Simulation summary

Formula  Symmetry  Method  Remark  Result  experiment
RhAl  Pm-3m  PBEsol on rescaled r2SCAN geometries  -  formation energy from the elements -1.09 eV per atom  formation enthalpy = -212.7 kJ/mol (powder, direct synthesis calorimetry)
Pd3Si  Pnma  RPBE//rev-vdW-DF2  counts from a falsely ferromagnetic state of an element  formation energy from the elements -0.59 eV per atom  formation enthalpy = -253 kJ/mol (298 K)
Nb5N6  P63/mcm, No. 193  RPBE//rev-vdW-DF2  not checked against measurements  formation energy from the elements -0.92 eV per atom  -
WP2  Cmc21, No. 36  rev-vdW-DF2  not checked against measurements  formation energy from the elements (from solid W and black phosphorus) -0.41 eV per atom  -
Cu3Au-type Pt3Zn  -  optB88-vdW//rev-vdW-DF2  not checked against measurements  formation energy from the elements -0.32 eV per atom  -
β′-MoO3  -  optB88-vdW//rev-vdW-DF2  not checked against measurements  formation energy from the elements -2.14 eV per atom  MoO3 (Pnma): formation enthalpy = -176.5 kcal/mol (291 K)
AlB2-type VB2  P6/mmm, No. 191  RPBE//rev-vdW-DF2  not checked against measurements  formation energy from the elements -0.73 eV per atom  formation enthalpy = -203.67 kJ/mol (298 K)
MoOBr3  P21/c, No. 14  rev-vdW-DF2  not checked against measurements; open d shells are described poorly without a U  formation energy from the elements (from solid Mo and O₂ gas and Br₂ gas) -1.16 eV per atom  -
MnP-type PdSi  -  rev-vdW-DF2  counts from a falsely ferromagnetic state of an element  formation energy from the elements -0.52 eV per atom  formation enthalpy = -57.8 kJ/mol
B1 NbC  -  rev-vdW-DF2  not checked against measurements  formation energy from the elements -0.62 eV per atom  formation enthalpy = -33.2 kcal/mol (298 K)
RuAl  Pm-3m, No. 221  PBEsol on r2SCAN geometries  -  formation energy from the elements -0.63 eV per atom  formation enthalpy = -120 kJ/mol
C14 HfAl2  P63/mmc  r2SCAN+rVV10//rev-vdW-DF2  -  formation energy from the elements -0.52 eV per atom  -
IrO2  P42/mnm  r2SCAN meta-GGA  -  formation energy from the elements -0.95 eV per atom  formation enthalpy = -241.5 kJ/mol (298 K)
Cu2Al3  P-3m1, No. 164  r2SCAN+rVV10//rev-vdW-DF2  -  formation energy from the elements -0.19 eV per atom  -
VAl10  Fd-3m, No. 227  optB88-vdW//rev-vdW-DF2  -  formation energy from the elements -0.12 eV per atom  -
V6Si5  Ibam  r2SCAN+rVV10//rev-vdW-DF2  -  formation energy from the elements -0.59 eV per atom  formation enthalpy = -542 kJ/mol (298 K, Knudsen effusion mass spectrometry)